Calculated properties

- C11b Cr2Al in I4/mmm: r²SCAN lattice constant a 2.929 Å, lattice constant c 8.636 Å, density 5.870 g/cm³, mean distance to the nearest neighbour 2.443 Å, shortest distance from Cr to its first shell of neighbours 2.356 Å, longest distance from Cr to its first shell of neighbours 2.356 Å [observed: a = 3.005, c = 8.648 Å (C11b), density = 5.633 g/cm³ (X-ray)]
- ZrPtSi (zirconium platinum silicide) in Pnma, +2.4% strain applied along the [100] axis: r²SCAN lattice constant a 6.791 Å, lattice constant b 3.877 Å, lattice constant c 7.531 Å, density 10.53 g/cm³, mean distance to the nearest neighbour 2.571 Å, shortest distance from Pt to its first shell of neighbours 2.467 Å [observed: ZrPtSi (Pnma): a = 6.597, b = 3.902, c = 7.54 Å (powder XRD, on the paper's own axes)]
- Fe-Au compound Fe8Au in Immm, ferromagnetic configuration: PBEsol lattice constant a 2.952 Å, lattice constant b 8.515 Å, lattice constant c 8.530 Å, density 9.970 g/cm³, mean distance to the nearest neighbour 2.414 Å
- Ni5Si (nickel silicide) in Cmmm, (001) in-plane biaxial strain of +1.6%: PBEsol lattice constant a 3.558 Å, lattice constant b 10.40 Å, lattice constant c 3.406 Å, density 8.474 g/cm³, mean distance to the nearest neighbour 2.417 Å, shortest distance from Si to its first shell of neighbours 2.418 Å
- FeNi5As in P4/mmm, at 7.5 GPa: PBEsol lattice constant a 3.526 Å, lattice constant c 6.346 Å, density 8.927 g/cm³, mean distance to the nearest neighbour 2.344 Å, shortest distance from Fe to its first shell of neighbours 2.442 Å, longest distance from Fe to its first shell of neighbours 2.493 Å
- In6WO12 (indium tungsten oxide) in R-3, (11-20) in-plane biaxial strain of -0.75%: HSE06 lattice constant a 9.482 Å, lattice constant c 8.882 Å, density 7.611 g/cm³, mean distance to the nearest neighbour 2.015 Å, shortest distance from In to its first shell of neighbours 2.067 Å, longest distance from In to its first shell of neighbours 2.304 Å [observed: unstrained In6WO12 (rhombohedral, R-3): a = 9.48, c = 8.941 Å (powder, X-ray diffraction)]
- Mn7Pd9 in I4/mmm, at 6 GPa: r²SCAN (remark: not the ground state) lattice constant a 8.257 Å, lattice constant c 6.802 Å, density 9.613 g/cm³, mean distance to the nearest neighbour 2.624 Å, shortest distance from Pd to its first shell of neighbours 2.596 Å, longest distance from Pd to its first shell of neighbours 3.182 Å
- Ba-Ir-Pt-In compound Ba2IrPtIn4 in Amm2: r²SCAN lattice constant a 8.105 Å, lattice constant b 4.515 Å, density 8.731 g/cm³, mean distance to the nearest neighbour 2.894 Å, longest distance from Ba to its first shell of neighbours 3.754 Å
- bismuth niobate in Cmc21, +2% strain applied along the [010] axis: r²SCAN lattice constant a 3.905 Å, lattice constant b 15.39 Å, lattice constant c 5.631 Å, density 7.179 g/cm³, mean distance to the nearest neighbour 2.018 Å, shortest distance from Nb to its first shell of neighbours 1.850 Å [observed: unstrained BiNbO4 (phase not stated): density = 7.297 g/cm³ (from XRD lattice parameters)]
- HgTl2PbBr4 (mercury thallium lead bromide) in C2/m, (100) in-plane biaxial strain of -0.5%: r²SCAN lattice constant a 13.96 Å, lattice constant b 4.508 Å, lattice constant c 9.410 Å, density 6.841 g/cm³, mean distance to the nearest neighbour 3.131 Å, shortest distance from Hg to its first shell of neighbours 3.505 Å
- Cr-Al compound Cr4Al3 in I4/mmm, (001) in-plane biaxial strain of +0.8%: r²SCAN (remark: doubtful) lattice constant a 3.017 Å, lattice constant c 20.85 Å, density 5.058 g/cm³, mean distance to the nearest neighbour 2.556 Å, shortest distance from Al to its first shell of neighbours 2.587 Å, longest distance from Al to its first shell of neighbours 3.186 Å
- Pd2PSb2Cl in P21: r²SCAN lattice constant a 6.325 Å, lattice constant b 6.261 Å, lattice constant c 6.341 Å, density 6.969 g/cm³, mean distance to the nearest neighbour 2.527 Å, β of the conventional cell 97.28 °